{"formula": "CsN6W2", "sg": "Fd-3m", "case": "at 10 GPa", "xc": "PBE", "cell length a [Å]": 10.38, "mass per unit volume [g/cm³]": 6.943, "mean nearest-neighbour (NN) spacing [Å]": 2.093, "distance from tungsten to the closest atom in its first coordination shell [Å]": 1.951, "maximum first-shell bond length around tungsten [Å]": 1.951, "volume change [%]": -9.878}
{"formula": "CaCu5-type Co5La", "case": "under biaxial strain of +2% in the (0001) plane", "observed": "unstrained Co5La (CaCu5 type, P6/mmm): a = 5.105, c = 3.996 Å; unstrained Co5La (P6/mmm): density 8.03 g/cm³ (approximate)", "xc": "PBEsol", "cell length a [Å]": 5.042, "unit-cell parameter c [Å]": 3.845, "mass per unit volume [g/cm³]": 8.505, "mean nearest-neighbour (NN) spacing [Å]": 2.495, "distance from lanthanum to the closest atom in its first coordination shell [Å]": 2.911, "maximum first-shell bond length around lanthanum [Å]": 3.170}
{"formula": "BaCl2", "sg": "Pnma", "case": "under biaxial strain of -1.5% in the (100) plane", "observed": "BaCl2 (Pnma): a = 7.878, b = 4.731, c = 9.415 Å (diffraction, on the paper's own axes); unstrained BaCl2 (Pnma): density 3.86 g/cm³ (anhydrous)", "xc": "PBEsol", "cell length a [Å]": 7.878, "b-axis lattice constant [Å]": 4.605, "unit-cell parameter c [Å]": 9.191, "mass per unit volume [g/cm³]": 4.148, "mean nearest-neighbour (NN) spacing [Å]": 3.051, "distance from chlorine to the closest atom in its first coordination shell [Å]": 2.993}
{"formula": "ordered Zr0.4Ti0.6N", "sg": "R-3m", "case": "uniaxial strain ε = +2% along [1-100]", "xc": "PBE", "cell length a [Å]": 3.158, "unit-cell parameter c [Å]": 37.73, "mass per unit volume [g/cm³]": 6.129, "mean nearest-neighbour (NN) spacing [Å]": 2.179, "distance from zirconium to the closest atom in its first coordination shell [Å]": 2.257, "maximum first-shell bond length around zirconium [Å]": 2.275}
{"formula": "Ni3Cd3AlAs", "sg": "Pmm2", "case": "at 7.5 GPa", "xc": "PBEsol", "cell length a [Å]": 3.506, "b-axis lattice constant [Å]": 8.113, "unit-cell parameter c [Å]": 4.060, "mass per unit volume [g/cm³]": 8.844, "mean nearest-neighbour (NN) spacing [Å]": 2.545, "distance from nickel to the closest atom in its first coordination shell [Å]": 2.487}
{"formula": "Si8TaTi3", "sg": "Cm", "xc": "PBEsol", "cell length a [Å]": 7.033, "b-axis lattice constant [Å]": 7.155, "unit-cell parameter c [Å]": 6.942, "mass per unit volume [g/cm³]": 5.397, "mean nearest-neighbour (NN) spacing [Å]": 2.488, "cell angle beta (conventional cell) [deg]": 104.7}
{"formula": "ordered PbZr0.5Ti0.5O3", "sg": "P4mm", "case": "under biaxial strain of -3% in the (001) plane", "xc": "PBE", "cell length a [Å]": 5.490, "unit-cell parameter c [Å]": 4.891, "mass per unit volume [g/cm³]": 7.316, "mean nearest-neighbour (NN) spacing [Å]": 2.022, "distance from oxygen to the closest atom in its first coordination shell [Å]": 1.743, "maximum first-shell bond length around oxygen [Å]": 2.088}
{"formula": "Ta2O5", "sg": "Pmmn", "observed": "Ta2O5 (α, tetragonal): density 8.53 g/cm³ (X-ray)", "xc": "PBE", "cell length a [Å]": 3.870, "b-axis lattice constant [Å]": 13.13, "unit-cell parameter c [Å]": 3.905, "mass per unit volume [g/cm³]": 7.398, "mean nearest-neighbour (NN) spacing [Å]": 1.923}
{"formula": "Ag2IInN2", "sg": "I-4m2", "xc": "PBEsol", "cell length a [Å]": 4.257, "unit-cell parameter c [Å]": 11.41, "mass per unit volume [g/cm³]": 7.796, "mean nearest-neighbour (NN) spacing [Å]": 2.345, "distance from iodine to the closest atom in its first coordination shell [Å]": 3.010, "maximum first-shell bond length around iodine [Å]": 3.010}
{"formula": "CNTa4", "sg": "P31m", "xc": "PBEsol", "cell length a [Å]": 5.313, "unit-cell parameter c [Å]": 9.801, "mass per unit volume [g/cm³]": 15.59, "mean nearest-neighbour (NN) spacing [Å]": 2.151}
{"formula": "NbS4W", "sg": "Cm", "xc": "PBE+D3(BJ)", "cell length a [Å]": 11.92, "b-axis lattice constant [Å]": 3.231, "unit-cell parameter c [Å]": 5.611, "mass per unit volume [g/cm³]": 6.303, "mean nearest-neighbour (NN) spacing [Å]": 2.417, "cell angle beta (conventional cell) [deg]": 99.05}
{"formula": "GeO4Zr", "sg": "Cmmm", "case": "uniaxial strain ε = +1% along [100]", "xc": "PBEsol", "cell length a [Å]": 6.603, "b-axis lattice constant [Å]": 6.683, "unit-cell parameter c [Å]": 3.046, "mass per unit volume [g/cm³]": 5.631, "mean nearest-neighbour (NN) spacing [Å]": 1.950, "distance from oxygen to the closest atom in its first coordination shell [Å]": 1.910}
{"formula": "LaNaO6Zr2", "sg": "I-42m", "case": "at 4 GPa", "xc": "PBEsol", "cell length a [Å]": 5.617, "unit-cell parameter c [Å]": 8.281, "mass per unit volume [g/cm³]": 5.597, "mean nearest-neighbour (NN) spacing [Å]": 2.158, "⟨d⟩ from the Zr site to its 6 NNs [Å]": 2.070}
{"formula": "ordered SnS0.2Te0.8", "sg": "I4/mmm", "xc": "PBE", "cell length a [Å]": 4.473, "unit-cell parameter c [Å]": 31.45, "mass per unit volume [g/cm³]": 5.996, "mean nearest-neighbour (NN) spacing [Å]": 3.068, "distance from tellurium to the closest atom in its first coordination shell [Å]": 3.125, "maximum first-shell bond length around tellurium [Å]": 3.335}
{"formula": "Fe4O5", "sg": "Cmcm", "observed": "a = 2.892, b = 9.798, c = 12.583 Å (Fe4O5-I, CaFe3O5-type orthorhombic, single crystal, 293 K, single-crystal XRD, on the paper's own axes)", "xc": "PBE", "remark": "not the ground state", "cell length a [Å]": 2.857, "b-axis lattice constant [Å]": 9.791, "unit-cell parameter c [Å]": 13.04, "mass per unit volume [g/cm³]": 5.524, "mean nearest-neighbour (NN) spacing [Å]": 2.025}
{"formula": "TaOS", "sg": "Pmn21", "xc": "PBEsol", "cell length a [Å]": 3.101, "b-axis lattice constant [Å]": 5.643, "unit-cell parameter c [Å]": 5.242, "mass per unit volume [g/cm³]": 8.292, "mean nearest-neighbour (NN) spacing [Å]": 2.105, "distance from sulfur to the closest atom in its first coordination shell [Å]": 2.355}